Simulation summary

## Ta3W2Mo3 (Immm)
BEEF-vdW results
density of states within about 0.2 eV of the Fermi level: 0.466 states/eV per atom

## Li5Tl2 (R-3m), cadmium substitutional on thallium, 1 in 8
r2SCAN+rVV10 results
density of states within about 0.4 eV of the Fermi level: 0.334 states/eV per atom

## Ca2Rh3Pt (R-3m), Ag substituting for Rh, 1 in 12
DFT-r2SCAN results
density of states within about 0.4 eV of the Fermi level: 0.635 states/eV per atom

## Nb2CoAl3 (P63/mmc)
MACE-MPA-0 (machine-learned potential) results
shear modulus (Hill average): 89.79 GPa
Young's modulus (Hill average): 226.9 GPa
elastic constant C11: 277.3 GPa
elastic constant C12: 90.26 GPa
elastic constant C13: 103.9 GPa
elastic constant C33: 289.8 GPa

## Ti3IrRh2 (P4/mmm), Mg substituting for Ti (next to 4 Ir, 4 Rh and 4 Ti), 1 in 12
HSEsol results
density of states within about 0.4 eV of the Fermi level: 0.606 states/eV per atom

## Sr2MgSb2 (110) (Cmc21), 9.2 Å film
TASK results
ionization energy: 2.9 eV

## CsRbCdPb (Ama2)
DFT-HSE06 results
mean distance from Rb to its 15 nearest neighbours: 4.337 Å

## Pt2SnBi (11-20) (P-6m2), 10.6 Å film
optB86b-vdW results
computed band gap: 0.0 eV

## Ba3Au2In7 (R-3m)
r2SCAN+D3(BJ)-ATM+SOC results
density of states within about 0.4 eV of the Fermi level: 0.466 states/eV per atom

## YSc8 (110) (I4/mmm), 6.9 Å film
DFT-r2SCAN results
work function: 2.9 eV

## BaAu4Bi (F-43m)
DFT-HSE06 results
density of states within about 0.4 eV of the Fermi level: 0.255 states/eV per atom
shear modulus (Hill average): 23.10 GPa
Young's modulus (Hill average): 63.36 GPa
elastic constant C11: 108.5 GPa
elastic constant C12: 69.00 GPa
elastic constant C44: 25.66 GPa

## LiIn5S4Se4 (P-42m)
PET-OMAD-S (machine-learned potential) results
volume: 26 Å³/atom

## MgZr2Pt2 (P4/mbm), neutral missing magnesium atom, 30-atom cell, from the pure elements
DFT-r2SCAN results
defect formation energy: 2.2 eV

## Cs2LiAlCl6 (Fm-3m), Cd substituting for Al, 1 in 4
mBEEF results
computed widest gap near the Fermi level: 4.797 eV
computed gap between filled and empty levels: 0.000 eV

## CrRh2 (001) (I41/amd), 16.9 Å film
DFT-PBEsol results
net moment: 0.5 μB/atom

## BaAuGe2 (Cmcm)
DFT-PBEsol results
energy of formation: -0.6 eV/atom

## ZrTi3N4 (100) (I4/mmm), 10.8 Å film
DFT-HSE06 results
computed band gap: 0.0 eV

## MnCo4Ni4 (100) (I4/mmm), 7.4 Å film
DFT-r2SCAN results
net moment: 1.6 μB/atom

## Pb5SSe2Te2 (I4mm), (100) surface, 9.3 Å film
DFT-PBEsol results
ionization energy: 4.5 eV

## Hf3ZrS3Se5 (P1), Br substituting for Se (site 1 of 5), 1 in 10
rev-vdW-DF2 results
substitution energy: -0.4 eV

## Ti2Ni2Cu2InAl (P-4m2)
SG4 results
density of states within about 0.4 eV of the Fermi level: 0.524 states/eV per atom

## ScNi6Ge4 (P-6m2), gallium substitutional on germanium (9-fold site), 1 in 12
DFT-r2SCAN results
substitution energy: 0.1 eV

## TiTe (I41md), neutral missing titanium atom, 36-atom cell
DFT-r2SCAN results
mean outward shift of the defect site's first shell of neighbours: -0.016 Å
largest shift of a host atom: 0.085 Å

## NaCl-type GaTe, nitrogen substitutional on tellurium, 1 in 16
mBEEF results
density of states within about 0.4 eV of the Fermi level: 0.372 states/eV per atom

## BaCuZn2 (11-20) (R-3m), 6.4 Å film
r2SCAN+SOC results
work function: 2.8 eV

## Sc2SbBi (Pbcm), germanium substitutional on bismuth, 1 in 8
DFT-PBEsol results
density of states within about 0.4 eV of the Fermi level: 0.289 states/eV per atom

## HgO (C2/c)
HISS+SOC results
computed widest gap near the Fermi level: 3.239 eV
computed gap between filled and empty levels: 3.239 eV
expt.: HgO (Pnma): band gap 2.2 eV

## CuAlSe2 (R3m), Pb substituting for Al, 1 in 7
r2SCAN+SOC results
density of states within about 0.4 eV of the Fermi level: 0.169 states/eV per atom

## MgPbSe2 (11-20) (R3m), 10.0 Å film
r2SCAN+rVV10 results
ionization energy: 5.1 eV

## YIrSn (Pnma)
DFT-r2SCAN results
lattice constant a: 6.987 Å
lattice constant b: 4.555 Å
lattice constant c: 7.993 Å
density: 10.44 g/cm³
mean distance to the nearest neighbour: 2.762 Å
shortest distance between two atoms: 2.688 Å
expt.: a = 6.936, b = 4.516, c = 7.968 Å (Guinier powder X-ray diffraction, on the paper's own axes)

## Zr2TiV6Mn3 (Immm)
DFT-PBEsol results
density of states within about 0.4 eV of the Fermi level: 1.055 states/eV per atom
shear modulus (Hill average): 46.45 GPa
Young's modulus (Hill average): 128.3 GPa
energy of mixing from TiV2Mn and ZrV2Mn in the Immm structure: 3.743 meV/atom
Poisson's ratio (Hill average): 0.381
longitudinal speed of sound in a polycrystal: 5.865 km/s

## Ba4La4Sb3As (Amm2)
WC results
remark: doubtful: it includes the strain energy of another functional's geometry
energy of formation: -0.9 eV/atom